Formula	Space group	Functional	Result	observed
CrOCl	Pmmn	r2SCAN+D4	G_iso 33.7 GPa; aggregate Young's modulus 81.8 GPa; isotropic Poisson's ratio 0.212; C11 192 GPa; C12 34.8 GPa; C13 14.1 GPa	-
filled skutterudite Fe₄CeP₁₂	Im3̄, cubic	PBE	G_iso 133 GPa; aggregate Young's modulus 312 GPa; isotropic Poisson's ratio 0.175; C11 350 GPa; C12 65.5 GPa; C13 65.5 GPa	-
delta-aluminum oxyhydroxide	Pmn2₁, orthorhombic	r2SCAN+rVV10	G_iso 152 GPa; aggregate Young's modulus 355 GPa; isotropic Poisson's ratio 0.170; C11 440 GPa; C12 74.9 GPa; C13 103 GPa	shear modulus 145.2 GPa (single crystal, Brillouin scattering)
potassium cyanide	Pmmn, orthorhombic	revTPSS	G_iso 5.49 GPa; aggregate Young's modulus 14.6 GPa; isotropic Poisson's ratio 0.332	-
B1 ytterbium telluride	-	r2SCAN0	G_iso 28.8 GPa; aggregate Young's modulus 70.0 GPa; isotropic Poisson's ratio 0.215; C11 99.6 GPa; C12 11.6 GPa; C13 11.6 GPa	-
karrooite (MgTi2O5)	Cmcm	B3LYP	G_iso 79.4 GPa; aggregate Young's modulus 207 GPa; isotropic Poisson's ratio 0.301; C11 322 GPa; C12 152 GPa; C13 111 GPa	Young's modulus 250 GPa (298 K)
rock-salt lead telluride	-	OFR2	G_iso 27.3 GPa; aggregate Young's modulus 68.0 GPa; isotropic Poisson's ratio 0.247; C11 124 GPa; C12 5.0 GPa; C13 5.0 GPa	shear modulus 22.6 GPa, Young's modulus 56.9 GPa, Poisson's ratio 0.256 (isotropic average of measured elastic constants), C11 107.95 GPa (single crystal, 303.2 K), C12 7.64 GPa (single crystal, 303.2 K)
Ca₄Al₆WO₁₆ (calcium aluminum tungsten oxide)	I4̄3m, cubic	PBE0	G_iso 37.5 GPa; aggregate Young's modulus 98.6 GPa; isotropic Poisson's ratio 0.315; C11 116 GPa; C12 75.4 GPa; C13 75.4 GPa	-
aluminum arsenide	-	HSE06+D3	G_iso 45.0 GPa; aggregate Young's modulus 114 GPa; isotropic Poisson's ratio 0.268; C11 122 GPa; C12 62.0 GPa; C13 62.0 GPa	shear modulus 44 GPa, Young's modulus 116 GPa, Poisson's ratio 0.3 (zincblende), C11 119 GPa (zincblende, 298 K), C12 57.5 GPa (zincblende)
L12 Rh₃Zr	-	r²SCAN	G_iso 120 GPa; aggregate Young's modulus 307 GPa; C11 344 GPa; C12 172 GPa; C13 172 GPa; C33 344 GPa	-
cubic barium zirconate	Pm3̄m, cubic	HSE06+D3	G_iso 108 GPa; aggregate Young's modulus 267 GPa; isotropic Poisson's ratio 0.243; C11 346 GPa; C12 87.7 GPa; C13 87.7 GPa	shear modulus 97.2 GPa (polycrystal, 96% dense, 298 K), Young's modulus 243 GPa, Poisson's ratio 0.31
BaFeSi4O10	P4/ncc	AM05	G_iso 27.7 GPa; aggregate Young's modulus 74.9 GPa; isotropic Poisson's ratio 0.353; C11 165 GPa; C12 83.4 GPa; C13 55.5 GPa	-